Calculations on NbNi2ZnSb2 [I-42d] with r²SCAN yield a mismatch between the filled Ni d states and copper's of 0.15 eV. Calculations on HgNi<sub>2</sub>SbTe<sub>2</sub> [P6<sub>3</sub>/mmc, no. 194] with r²SCAN yield a bulk modulus of 27 GPa. With r2SCAN+rVV10, we obtain for Mn<sub>5</sub>Se<sub>2</sub>S<sub>3</sub> [R3m, no. 160] a density of 3.93 g/cm³, an energy above competing phases of 19 meV/atom and a cohesive energy of 4.21 eV/atom. With r²SCAN, we obtain for vanadium(II) oxide (VO) [P6<sub>3</sub>/mmc, no. 194] a density of 5.70 g/cm³ and a cohesive energy of 5.73 eV/atom. In experiments on VO (Fm-3m), the density is 5.758 g/cm³ and the cohesive energy is 1195 kJ/mol (heats of formation). With HSE, we obtain for Ba<sub>2</sub>HgCdTe<sub>4</sub> [I-42m, no. 121] a computed band gap of 1.47 eV. With r2SCAN0, we obtain for Be4(BO4)(PO4) [R3] a computed least direct gap of 8.64 eV, a density of 3.04 g/cm³ and an energy above competing phases of 24 meV/atom. Calculations on Mn<sub>2</sub>SiN<sub>4</sub> [Fd-3m, no. 227] with r²SCAN yield a computed least direct gap of 1.27 eV. With r2SCANh, we obtain for YHS [P-6m2] a formation energy of -1.81 eV/atom. Calculations on Mg<sub>5</sub>Mn<sub>2</sub>O<sub>8</sub> [Immm, no. 71] with PBE+U yield a volume of 10.4 Å³/atom. With r2SCAN+U+rVV10, we obtain for CoBrCl [I212121] a formation energy of -0.81 eV/atom. With the learned potential PET-MAD, at its own relaxed structure and not DFT's, we obtain for BaPd<sub>4</sub>Ge [Cmcm, no. 63] a volume in a learned potential, at its own relaxed structure of 19.04 Å³ per atom, a formation energy in a learned potential, at its own relaxed structures of -0.527 eV per atom and an energy above rivals in a learned potential, at its own relaxed structures of 85 meV per atom. Calculations on CaCdO<sub>2</sub> [I4<sub>1</sub>/amd, no. 141] with HSE yield a computed band gap of 2.53 eV. When Cd0.5Ca0.5O (alloy, Fm-3m) is measured, the optical gap is 2.83 eV.